Computed values

Crystal, Symmetry, Case, Theory, Remark, Result, measured
K2CuVSe4, Fddd, "(100) surface, 5.5 Å film", DFT (r2SCAN), -, mean distance to the nearest neighbour 2.547 Å; distance between the film's outermost nuclei 7.181 Å; shortest distance between two atoms 2.237 Å, -
IrPdSi2, P21/m, "(010) surface, 10.5 Å film", PET-OMat-S (machine-learned potential), -, surface energy 1.65 J/m2, -
Mn₂SbVO₆(010) surface, No. 14, 5.4 Å thick film, r2SCAN+rVV10, not the ground state, electron affinity 4.13 eV, -
SnGeSe₂Te₂, No. 1, -, evGW0@PBEsol, -, median energy of the optical transitions 4.035 eV, -
Ba₃OsRu₂Rh₃P₆, No. 22, -, DFT-PBEsol, -, longitudinal speed of sound in a polycrystal 4.887 km/s; transverse speed of sound in a polycrystal 2.761 km/s; elastic Debye temperature 340.6 K, -
TlCl(001) surface, No. 225, 19.0 Å thick film, hybrid DFT (HSE06), -, ionization potential 6.02 eV, -
Sc4Pd3Zn, P4/mmm, -, DFT (r2SCAN), -, density of states within about 0.4 eV of the Fermi level 0.652 states/eV per atom, -
K₂CuO₂, -, "(110)-cut slab, thickness t ≈ 11 Å (ordered-cell indices), Ni substitution at the outermost Cu sites", DFT (r2SCAN), -, electron affinity 3.67 eV, -
Ga2AlN3, Cc, "neutral Ga vacancy (site 1 of 2), 36-atom cell", hybrid DFT (HSE06), -, calculated widest gap near the Fermi level 1.599 eV; calculated gap between filled and empty levels 0.557 eV; net spin moment of the cell 3 μB; largest spin moment on one atom 0.515 μB, "Ga2AlN3 (alloy, P63mc): band gap 4.09 eV (film, photoluminescence peak)"
Cu2CdSiS4, Pmn21, "Sb substituting for Si, 1 in 4", DFT-PBEsol, -, net spin moment of the cell 0.922 μB; largest spin moment on one atom 0.127 μB, -
Cr₅Mn, -, "(100)-cut slab, thickness ≈ 13 Å, indexed as {100} in the underlying cubic cell", DFT (r2SCAN), doubtful, magnetic moment 0.59 μB/atom, -
LiBaBi, P63/mmc, "(11-20) surface, 5.0 Å film", mBEEF, -, calculated band gap 0.71 eV, -